1. triclinic Ni2PtRuSi8 (P-1): MS1 near-Fermi-level density of states (DOS, window half-width ≈ 0.4 eV) 0.236 states/eV per atom
2. monoclinic Sn2SrRb2Se4 (C2/m), (010) surface, 8.4 Å film: hybrid DFT (HSE06) computed smallest direct gap 1.877 eV
3. orthorhombic VRbO3 (Pbcm), (010) surface, 11.3 Å film: DFT (r2SCAN) ⟨dNN⟩ 1.933 angstrom, height difference between the highest and lowest nuclei in the film 10.58 angstrom, min. internuclear distance 1.632 angstrom
4. orthorhombic ordered Ta0.5Nb1.5C (Pmn21), (100) surface, 4.6 Å film: hybrid DFT (HSE06) near-Fermi-level density of states (DOS, window half-width ≈ 0.2 eV) 0.293 states/eV per atom
5. La12Y3Sc (P4/mmm), neutral Sc-on-Y antisite (site 1 of 2), 32-atom cell: r2SCAN+SOC near-Fermi-level density of states (DOS, window half-width ≈ 0.4 eV) 1.432 states/eV per atom
6. Sb2Te3 (P-3m1), sheet, 1 layer: rVV10 cleavage energy Ecl 0.39 J/m2
7. cubic AlV6Ge (Pm-3), neutral vanadium-on-Ge antisite defect, 32-atom cell: DFT (r2SCAN) average outward relaxation of the first-neighbor shell around the defect -0.017 angstrom, largest host-atom relaxation distance 0.025 angstrom
8. Mg3ZnAl3Ge2 (P31m), neutral Mg interstitial, 27-atom cell: HISS near-Fermi-level density of states (DOS, window half-width ≈ 0.4 eV) 0.275 states/eV per atom
9. tetragonal AlIn4P3Sb2 (I-4m2): hybrid DFT (HSE06) computed smallest direct gap 0.906 eV
10. Sc6Sn2O (Fm-3m): DFT (LDA) (remark: doubtful: it includes the strain energy of another functional's geometry) formation energy from the elements -1.21 eV/atom
11. thortveitite-type In2Si2O7, substitutional Pd impurity at the In site, 1 in 6: PET-OMat-S (machine-learned potential) energy of substitution 4.44 eV
12. rhombohedral PdCo3Ti4 (R-3m), (11-20) surface, 4.2 Å film: DFT (r2SCAN) (remark: doubtful) work function Φ 4.08 eV
13. tetragonal CdLiPSe4 (I-4), (100) surface, 15.4 Å film: r2SCAN+D3(BJ) conduction band minimum below the vacuum level 3.89 eV
14. monoclinic Mo3NbS8 (Cm): HSE12s near-Fermi-level density of states (DOS, window half-width ≈ 0.4 eV) 0.217 states/eV per atom
15. monoclinic Ag2SrBaSb2Se6 (Pm): DFT-PBEsol formation energy from the elements -0.81 eV/atom
16. tetragonal Pd6LaSb (P4/mmm): rSCAN near-Fermi-level density of states (DOS, window half-width ≈ 0.4 eV) 0.358 states/eV per atom
17. cubic Zn4B6O13 (I-43m), substitutional Cd impurity at the Zn site, 1 in 8: DFT-PBEsol computed widest gap in the density of states around EF 3.292 eV, computed ε(lowest unoccupied) − ε(highest occupied) 3.292 eV [experiment: undoped Zn4B6O13 (I-43m): band gap = 5.71 eV (UV cutoff edge in transmission)]
18. monoclinic MoZrO5 (C2/c), substitutional N impurity at the O site (site 2 of 3), 10% N: DFT (LDA) M_tot per cell 1 μ_B, largest on-site spin moment 0.495 μ_B
19. cubic MgSe (I-43m): DFT (r2SCAN) polycrystalline shear modulus in the Voigt-Reuss-Hill approximation 7.87 GPa, VRH-averaged elastic modulus E 22.04 GPa, elastic modulus C11 39.25 GPa, elastic modulus C12 35.29 GPa, elastic modulus C44 17.85 GPa, Poisson's ratio (Voigt–Reuss–Hill average) 0.400
20. Hf5Te4 (I4/m), (101) surface, 7.0 Å film: HSEsol work function Φ 3.90 eV
21. Hf2ZrRhAu2Al3 (Amm2), (010) surface, 17.4 Å film: vdW-DF3-opt1 (remark: doubtful: it includes the strain energy of another functional's geometry) surface energy γ 2.08 J/m2
22. rhombohedral Al3Ag3Co (R3m), (11-20) surface, 5.7 Å film: DFT (r2SCAN) work function Φ 4.34 eV
23. tetragonal AuMoTi2 (P4/mmm), (110) surface, 9.1 Å film: DFT (r2SCAN) ⟨dNN⟩ 2.643 angstrom, height difference between the highest and lowest nuclei in the film 6.730 angstrom, min. internuclear distance 2.583 angstrom
24. tetragonal In4ZnPd (P4/mmm), (101) surface, 7.4 Å film: EV93 work function Φ 3.49 eV
25. trigonal Bi2In2AuAg3Sn2 (P3m1): vdW-DF3-opt2 (remark: doubtful: it includes the strain energy of another functional's geometry) E_mix (ref. SnAu2InBi and SnAg2InBi, both P3m1) 90.14 meV/atom
26. La2Ag3CuSn4 (P-4m2): DFT-PBEsol near-Fermi-level density of states (DOS, window half-width ≈ 0.4 eV) 0.390 states/eV per atom
27. orthorhombic B5N4As (Imm2): HISS near-Fermi-level density of states (DOS, window half-width ≈ 0.4 eV) 0.001 states/eV per atom
28. hexagonal CuKSe (P63/mmc): DFT (r2SCAN) a 4.157 angstrom, lattice parameter c 9.651 angstrom [experiment: a = 4.18 Å]
29. orthorhombic Bi2O3 (Pbcn), (010) surface, 5.2 Å film: HISS computed smallest direct gap 4.569 eV [experiment: bulk Bi2O3 (β, tetragonal, P-421c): band gap = 2.58 eV]
30. monoclinic Sn5Ge6C (Cm), neutral C interstitial, 36-atom cell, from the pure elements: hybrid DFT (HSE06) (remark: doubtful: it includes the strain energy of another functional's geometry) energy of formation 1.29 eV
31. monoclinic Ca6SeTe5 (C2/m): SOGGA11-X computed widest gap in the density of states around EF 4.163 eV, computed ε(lowest unoccupied) − ε(highest occupied) 4.163 eV
32. hexagonal Ga2CuAuO4 (P-6m2), substitutional Pt impurity at the Cu site, 1 in 4: LDA+U (remark: doubtful: the moment doesn't fit the electron count, so bands are partly filled on this k-mesh) M_tot per cell 0.821 μ_B, largest on-site spin moment 0.268 μ_B